When orthorhombic perovskite BaTiO3 is calculated with PET-OMat-S (machine-learned potential), the energy difference ΔE with respect to the P4mm phase is -3.13 meV atom⁻¹.
When TiSiC2 (P63mc) is calculated with SevenNet-l3i5+D3(BJ) (machine-learned potential), the volume per atom is 11.7 Å3/atom.
We ran DFT (LDA) on WGe (Pmma) (remark: doubtful: it includes the strain energy of another functional's geometry) and found that its ΔEf is 0.33 eV atom⁻¹.
When CdSnPAs (R3m) ([0001] axis strained uniaxially by -0.8%) is calculated with DFT-PBEsol, the DOS near EF (about ±0.2 eV) is 0.232 states/eV per atom, the ⟨vF⟩ is 3.734 10⁵ m/s, the total energy per atom referenced to zero strain is 0.413 meV atom⁻¹ and the uniaxial normal stress (compression negative) is -0.587 GPa.
When Pb2HgSTe2 (P3m1) is calculated with RPBE, the ΔEf is -0.24 eV atom⁻¹.
When IrAgCuAl9 (P4mm) is calculated with MACE-MPA-0 (machine-learned potential), the G_Hill is 17.31 GPa, the VRH-averaged elastic modulus E is 49.18 GPa, the C11 is 153.9 GPa, the C12 is 77.41 GPa, the C13 is 80.19 GPa and the C33 is 151.4 GPa.
We ran optB86b-vdW+U on Li2MnN2 (P-3m1) (uniaxial [1-100] strain of +1.5%, laterally clamped) and found that its maximum site-projected spin moment is 3.326 Bohr magnetons.
As measured, unstrained GaI3O9 (P63) has a band gap of 3.94 eV (powder, optical measurement). When GaI3O9 (P63) (biaxially strained by +3.6% in the (0001) plane) is calculated with HSE06@PBE, the theoretical lowest direct bandgap is 4.796 eV.
When a two-dimensional crystal of CoNiO4 (-2% uniaxial strain along the shortest lattice vector) is calculated with DFT-PBE, the DOS near EF (about ±0.2 eV) is 0.422 states/eV per atom, the spin polarization near the Fermi level is -95.88 % and the maximum site-projected spin moment is 0.751 Bohr magnetons.
We ran DFT-PBEsol on PdMnSbBi (P3m1) (-1.5% biaxial strain in the (0001) plane) and found that its lattice strain Δd/d0 of the (0001) planes is 1.738 %.
We ran DFT (LDA) on Ga2NP (P3m1) (biaxially strained by -3% in the (0001) plane) and found that its DOS near EF (about ±0.2 eV) is 0.099 states/eV per atom.
Measurements on YNbO4 (β-fergusonite, C2/c) find a density of 5.57 g/cm³ (calculated from cell). We ran DFT-PBE on YNbO4 (P21/c) and found that its unit cell dimension a is 5.877 Å, its length of lattice vector b is 5.000 Å, its lattice constant c is 5.826 Å, its crystallographic density Dx is 5.099 g/cm3, its avg. NN distance rNN is 2.020 Å and its conventional unit-cell parameter β is 110.8 degrees.
We ran MACE-MPA-0 (machine-learned potential) on MnVNP (Cc) (biaxially strained by +1.6% in the (001) plane) and found that its volume per atom is 11.6 Å3/atom.
When SiGe (Cm) (+4.5% shear, axes [010] and [001]) is calculated with DFT-PBEsol (remark: doubtful: the gap is so narrow that the bands may be inverted), the orientationally averaged effective hole mass (harmonic average) is 0.125 m₀.
We ran GFN1-xTB (tight binding) on W2MoS5Se (Cm) ([010] axis strained uniaxially by -1%) and found that its orientationally averaged effective hole mass (harmonic average) is 1.121 m₀.
When TlKPb2I6 (P4/mmm) is calculated with hybrid DFT (HSE06), the theoretical lowest direct bandgap is 1.951 eV.